Simulation summary

With PBEsol, we obtain for CdO [Fm-3m] (+1.5% uniaxial strain along [001]) (remark: without LO-TO splitting) an ω_max(Γ) of 272 1/cm. When unstrained CdO (rocksalt, Fm-3m) is measured, the highest zone-centre phonon is 262 cm⁻¹ (infrared measurements).
With SevenNet-0 (machine-learned potential), we obtain for Cd3Mg3S2Se4 [P3m1] (remark: without LO-TO splitting) an ω_max(Γ) of 319 1/cm.
With r²SCAN+D3(BJ), we obtain for C28H12F4N4O2S2 [No. 2] (external pressure of 1 GPa) (remark: without LO-TO splitting) an ω_max(Γ) of 3218 1/cm.
Calculations on Ta2WAl [No. 123] with PBEsol (remark: without LO-TO splitting) yield an ω_max(Γ) of 306 1/cm.
With MACE-MPA-0 (machine-learned potential), we obtain for Y3Pd2Sn7 [No. 166] (remark: without LO-TO splitting) an ω_max(Γ) of 196 1/cm.
With PET-OMAD-S (machine-learned potential), we obtain for CaPbAg4Ge2S8 [P222] (remark: without LO-TO splitting) an ω_max(Γ) of 379 1/cm.
With PET-OMat-S (machine-learned potential), we obtain for Cr2NiIr5 [No. 139] (remark: without LO-TO splitting) an ω_max(Γ) of 233 1/cm.
Calculations on WAs2 [No. 140] with PBEsol (remark: without LO-TO splitting) yield an ω_max(Γ) of 252 1/cm.
Calculations on UV2 [No. 227] with SevenNet-0 (machine-learned potential) (remark: without LO-TO splitting) yield an ω_max(Γ) of 284 1/cm.
Calculations on Au5Li4 [No. 139] with PET-MAD-S 1.6 (machine-learned potential) (remark: without LO-TO splitting) yield an ω_max(Γ) of 373 1/cm.
With WC, we obtain for Cd3In [No. 221] (remark: without LO-TO splitting) an ω_max(Γ) of 130 1/cm.
With MACE-MPA-0 (machine-learned potential), we obtain for Cr3Se4 [No. 148] (remark: without LO-TO splitting) an ω_max(Γ) of 263 1/cm.
Calculations on Hf5C4As [Immm] with MACE-MPA-0 (machine-learned potential) (remark: without LO-TO splitting) yield an ω_max(Γ) of 596 1/cm.
Calculations on RbPbP [No. 186] with PBEsol (remark: without LO-TO splitting) yield an ω_max(Γ) of 273 1/cm.
With PBEsol, we obtain for CaScAu [No. 189] (remark: without LO-TO splitting) an ω_max(Γ) of 271 1/cm.
Calculations on CdCrSi4O10 [P4/ncc] with HSE06 (remark: without LO-TO splitting) yield an ω_max(Γ) of 1294 1/cm.